Calculated properties

Crystal & Symmetry & Case & Theory & Remark & Result & measured \\
\hline
PdSi & P4/nmm & - & DFT-r2SCAN & - & cell volume per atom 14.2 Å³/atom & PdSi (Pnma): volume 14.51 Å³/atom (diffraction) \\
TiPt7 & I4/mmm & - & DFT-r2SCAN & - & ΔEf -0.51 eV per atom & - \\
LiBi3Si2O9(0 1 0) surface & P2_1/c & - & DFT-r2SCAN & - & surface formation energy 0.49 J/m2 & - \\
SrCuP & P6_3/mmc & - & r2SCANh & - & calculated bandgap 0.46 eV & - \\
TiW3 & Immm & (103) surface & DFT-r2SCAN & - & surface formation energy 3.42 J/m2 & - \\
LiAl31 & Pm-3m & (100) surface & DFT-r2SCAN & - & surface formation energy 1.06 J/m2 & - \\
MnFe4Si3 & Amm2 & - & DFT-r2SCAN & - & ΔEf -0.27 eV per atom & - \\
Tm7Ta8MoC16 & P-1 & - & DFT-r2SCAN & - & cell volume per atom 12.4 Å³/atom & - \\
Ca2ZnGe2O7 & P-42_1m & - & DFT-r2SCAN & - & surface V_O formation energy 2.83 eV & - \\
Li17RhTa18O36 & P-3m1 & - & DFT-r2SCAN & - & elastic shear modulus 108 GPa; Young's modulus of elasticity 268 GPa & - \\
MgBeSn2As4 & I-4 & - & DFT-r2SCAN & - & cell volume per atom 24.8 Å³/atom & - \\
MnP-type IrSi & Pnma & (011) surface & RPBE & - & RPBE molecular adsorption energy of H2O -0.34 eV & - \\
ScNi4Sn(1 1 1) surface & F-43m & - & RPBE & on the Sn side of (111), C next to Ni and Sc, O to Ni, Sc and Sn & RPBE dissociative adsorption energy of CO (adjacent fragments) -0.47 eV & - \\
Y2CSe & P63/mmc & - & r2SCAN+rVV10 & - & elastic shear modulus 75 GPa; Young's modulus of elasticity 181 GPa & - \\
TiIn7Ga8Sb16 & I-42m & - & DFT-HSE06 & - & calculated bandgap 0.77 eV & - \\
Zn2SnSiN4(0 1 0) surface & Pc & - & r2SCAN+rVV10 & - & E_vac − E_VBM 5.15 eV & - \\
HfZr3CN3 & Pm-3m & V_N^× center, N-rich & DFT-r2SCAN & - & defect formation energy 3.73 eV & - \\
Fe3PdSb8 & P2/m & - & DFT-r2SCAN & - & cell volume per atom 21.4 Å³/atom & - \\
Zr2Fe3Si(10-12) surface & P6_3/mmc & slab: large & learned potential, on a structure that it relaxed and DFT didn't & - & E_ads of COOH (MLIP energy and geometry, no DFT relaxation) -2.10 eV; E_ads of HCOO (MLIP energy and geometry, no DFT relaxation) -3.57 eV; ΔΔE_ads(COOH − HCOO) (relaxed and evaluated with the same ML potential, not DFT-relaxed) 1.467 eV & - \\
HfNi15Ge4 & P4/mmm & - & DFT-r2SCAN & the magnetic order is undecided & total magnetic moment per atom 0.02 μ_B/atom & - \\
AgIn2SbTe2 & I-4m2 & - & derived from HSE06, and from the study of doping limits (r2SCAN, against HSE06's band edges) & - & Fermi energy range ΔEF between the two doping limits 0.69 eV & - \\
CaHf7O15 & P1 & - & DFT-r2SCAN & - & elastic shear modulus 85 GPa; Young's modulus of elasticity 221 GPa & - \\
AgGe2Te3 & Immm & - & r2SCAN+rVV10 & - & cell volume per atom 25.2 Å³/atom & - \\
Ti15TaS32 & R-3m & (10-11) surface & DFT-r2SCAN & - & surface formation energy 0.40 J/m2 & - \\
SrAl12(1 1 0) surface & I4/mmm & - & DFT-r2SCAN & - & surface formation energy 0.88 J/m2 & - \\
CsSmS2 & R-3m & - & r2SCAN+rVV10 & - & compression modulus 46 GPa & - \\
Ca3Rh7B2 & R-3m & - & DFT-r2SCAN & - & total magnetic moment per atom 0.00 μ_B/atom & - \\
Sm3TmO6 & Ia-3 & - & DFT-HSE06 & 4f levels left out & calculated bandgap 5.07 eV & - \\
Ta8Sn & R-3 & - & DFT-r2SCAN & - & elastic shear modulus 57 GPa; Young's modulus of elasticity 155 GPa & - \\
La8V7WO32 & P1 & - & DFT-PBEsol & - & ΔEf -3.02 eV per atom & - \\
BiSe2 & C2/m & (001) surface & r2SCAN+D4 & - & surface formation energy 0.23 J/m2 & - \\
Sc3ZnGa2 & P-3m1 & - & DFT-r2SCAN & - & ΔEf -0.59 eV per atom & - \\